{"compound": "monoclinic Y3In2Al3N8", "space_group": "#8", "method": "PBEsol", "a [angstrom]": 21.05, "lattice constant b [angstrom]": 3.204, "cell length c [angstrom]": 5.597, "density [g/cc]": 6.097, "average nearest-neighbour interatomic distance [angstrom]": 2.171, "lattice parameter β (conventional cell) [°]": 95.79}
{"compound": "tetragonal copper nickel tin sulfide (Cu2NiSnS4)", "space_group": "#82", "system": "-1.5% biaxial strain in the (001) plane", "method": "PBEsol", "a [angstrom]": 5.176, "cell length c [angstrom]": 10.88, "density [g/cc]": 4.930, "average nearest-neighbour interatomic distance [angstrom]": 2.230, "minimum distance from Cu to its nearest neighbors [angstrom]": 2.252, "longest Cu–neighbour distance in the first coordination sphere [angstrom]": 2.256}
{"compound": "orthorhombic TaSiCSn", "space_group": "#25", "method": "PBE", "a [angstrom]": 2.996, "lattice constant b [angstrom]": 3.101, "cell length c [angstrom]": 7.346, "density [g/cc]": 8.266, "average nearest-neighbour interatomic distance [angstrom]": 2.145, "minimum distance from Ta to its nearest neighbors [angstrom]": 2.706}
{"compound": "Ag9In2Sn", "space_group": "P-3m1", "method": "r2SCAN", "a [angstrom]": 5.959, "cell length c [angstrom]": 7.234, "density [g/cc]": 9.847, "average nearest-neighbour interatomic distance [angstrom]": 2.955}
{"compound": "Nb2W2S7Se", "space_group": "P3m1", "method": "PBE+D3(BJ)", "a [angstrom]": 3.235, "cell length c [angstrom]": 24.20, "density [g/cc]": 6.487, "average nearest-neighbour interatomic distance [angstrom]": 2.445, "minimum distance from Se to its nearest neighbors [angstrom]": 2.573, "longest Se–neighbour distance in the first coordination sphere [angstrom]": 2.573}
{"compound": "orthorhombic Sc4InN5", "space_group": "#71", "method": "r2SCAN", "a [angstrom]": 3.219, "lattice constant b [angstrom]": 4.544, "cell length c [angstrom]": 16.03, "density [g/cc]": 5.167, "average nearest-neighbour interatomic distance [angstrom]": 2.243, "minimum distance from N to its nearest neighbors [angstrom]": 2.220}
{"compound": "tetragonal HfNi2Si2", "space_group": "#139", "method": "PBE", "a [angstrom]": 3.753, "cell length c [angstrom]": 9.688, "density [g/cc]": 8.570, "average nearest-neighbour interatomic distance [angstrom]": 2.391}
{"compound": "rhombohedral In2AlGaO6", "space_group": "#146", "system": "-2% biaxial strain in the (0001) plane", "method": "PBE", "a [angstrom]": 5.160, "cell length c [angstrom]": 14.01, "density [g/cc]": 6.514, "average nearest-neighbour interatomic distance [angstrom]": 1.957, "minimum distance from In to its nearest neighbors [angstrom]": 2.111, "longest In–neighbour distance in the first coordination sphere [angstrom]": 2.277}
{"compound": "Ta2O5", "space_group": "I4/mmm", "expt.": "Ta2O5 (tantite): density 8.45 g/cm³ (calculated from X-ray cell)", "method": "PBE", "a [angstrom]": 5.292, "cell length c [angstrom]": 9.628, "density [g/cc]": 5.443, "average nearest-neighbour interatomic distance [angstrom]": 1.922}
{"compound": "trigonal CoZnOS", "space_group": "#156", "method": "PBEsol", "a [angstrom]": 3.439, "cell length c [angstrom]": 5.707, "density [g/cc]": 4.898, "average nearest-neighbour interatomic distance [angstrom]": 2.041, "minimum distance from S to its nearest neighbors [angstrom]": 2.228, "longest S–neighbour distance in the first coordination sphere [angstrom]": 2.246}
{"compound": "trigonal chromium disulfide (CrS2)", "space_group": "#164", "method": "rev-vdW-DF2", "a [angstrom]": 3.307, "cell length c [angstrom]": 5.306, "density [g/cc]": 3.836, "average nearest-neighbour interatomic distance [angstrom]": 2.339, "shortest interatomic distance involving Cr [angstrom]": 2.339}
{"compound": "NaInGeS4", "space_group": "P63", "system": "at 8 GPa", "method": "PBE", "a [angstrom]": 6.122, "cell length c [angstrom]": 10.34, "density [g/cc]": 3.350, "average nearest-neighbour interatomic distance [angstrom]": 2.329, "minimum distance from S to its nearest neighbors [angstrom]": 2.125, "longest S–neighbour distance in the first coordination sphere [angstrom]": 2.407}
{"compound": "theta-Al2O3", "space_group": "C2/m", "expt.": "a = 11.854, b = 2.904, c = 5.622 Å (neutron powder diffraction, on the paper's own axes), density 3600 kg/m³ (θ, approximate value)", "method": "LDA", "a [angstrom]": 11.73, "lattice constant b [angstrom]": 2.903, "cell length c [angstrom]": 5.605, "density [g/cc]": 3.658, "average nearest-neighbour interatomic distance [angstrom]": 1.783, "lattice parameter β (conventional cell) [°]": 104.1}
{"compound": "cubic SrCu3Ru4O12", "space_group": "#204", "method": "PBE", "a [angstrom]": 7.498, "density [g/cc]": 6.890, "average nearest-neighbour interatomic distance [angstrom]": 1.990}
{"compound": "ZnBi", "space_group": "Pbca", "system": "+3% biaxial strain in the (001) plane", "method": "PBEsol", "a [angstrom]": 6.570, "lattice constant b [angstrom]": 8.185, "cell length c [angstrom]": 8.049, "density [g/cc]": 8.421, "average nearest-neighbour interatomic distance [angstrom]": 2.706, "minimum distance from Bi to its nearest neighbors [angstrom]": 2.755}
{"compound": "orthorhombic Hf2ZrV", "space_group": "#44", "system": "+0.5% biaxial strain in the (001) plane", "method": "PBE", "a [angstrom]": 3.398, "lattice constant b [angstrom]": 9.892, "cell length c [angstrom]": 4.907, "density [g/cc]": 10.05, "average nearest-neighbour interatomic distance [angstrom]": 2.817, "minimum distance from Hf to its nearest neighbors [angstrom]": 2.798}
{"compound": "orthorhombic WMoO6", "space_group": "#65", "system": "at 15 GPa", "method": "r2SCAN", "a [angstrom]": 7.197, "lattice constant b [angstrom]": 12.47, "cell length c [angstrom]": 7.457, "density [g/cc]": 5.596, "average nearest-neighbour interatomic distance [angstrom]": 1.862, "minimum distance from O to its nearest neighbors [angstrom]": 1.858}
{"compound": "monoclinic Sn2BiSb3Te8", "space_group": "#8", "system": "+1.5% biaxial strain in the (100) plane", "method": "rev-vdW-DF2", "a [angstrom]": 27.35, "lattice constant b [angstrom]": 4.452, "cell length c [angstrom]": 7.721, "density [g/cc]": 6.504, "average nearest-neighbour interatomic distance [angstrom]": 3.096, "minimum distance from Te to its nearest neighbors [angstrom]": 3.015}
{"compound": "tetragonal Hg5Se4Te", "space_group": "#119", "method": "PBEsol", "a [angstrom]": 4.414, "cell length c [angstrom]": 30.90, "density [g/cc]": 7.981, "average nearest-neighbour interatomic distance [angstrom]": 2.682}
{"compound": "monoclinic SnSiO4", "space_group": "#4", "system": "+4.5% uniaxial strain along [010]", "method": "PBE", "a [angstrom]": 5.280, "lattice constant b [angstrom]": 5.075, "cell length c [angstrom]": 7.705, "density [g/cc]": 3.391, "average nearest-neighbour interatomic distance [angstrom]": 1.744, "minimum distance from O to its nearest neighbors [angstrom]": 1.630}
{"compound": "orthorhombic NbW3", "space_group": "#65", "method": "r2SCAN", "a [angstrom]": 3.192, "lattice constant b [angstrom]": 4.523, "cell length c [angstrom]": 9.072, "density [g/cc]": 16.34, "average nearest-neighbour interatomic distance [angstrom]": 2.739}
{"compound": "tetragonal BaPbSn2O6", "space_group": "#123", "system": "+0.5% uniaxial strain along [001]", "method": "r2SCAN", "a [angstrom]": 4.104, "cell length c [angstrom]": 8.252, "density [g/cc]": 8.098, "average nearest-neighbour interatomic distance [angstrom]": 2.222, "minimum distance from O to its nearest neighbors [angstrom]": 2.043, "longest O–neighbour distance in the first coordination sphere [angstrom]": 2.083}
{"compound": "rhombohedral Mg3ZnO4", "space_group": "#166", "system": "-1.5% biaxial strain in the (10-10) plane", "method": "PBEsol", "a [angstrom]": 3.000, "cell length c [angstrom]": 28.80, "density [g/cc]": 4.542, "average nearest-neighbour interatomic distance [angstrom]": 2.083, "minimum distance from Zn to its nearest neighbors [angstrom]": 2.107, "longest Zn–neighbour distance in the first coordination sphere [angstrom]": 2.148}
{"compound": "Zr4CdAlC2", "space_group": "P-6m2", "system": "+1.5% biaxial strain in the (0001) plane", "method": "PBE", "a [angstrom]": 3.371, "cell length c [angstrom]": 14.84, "density [g/cc]": 6.007, "average nearest-neighbour interatomic distance [angstrom]": 2.516, "minimum distance from Cd to its nearest neighbors [angstrom]": 3.224, "longest Cd–neighbour distance in the first coordination sphere [angstrom]": 3.371}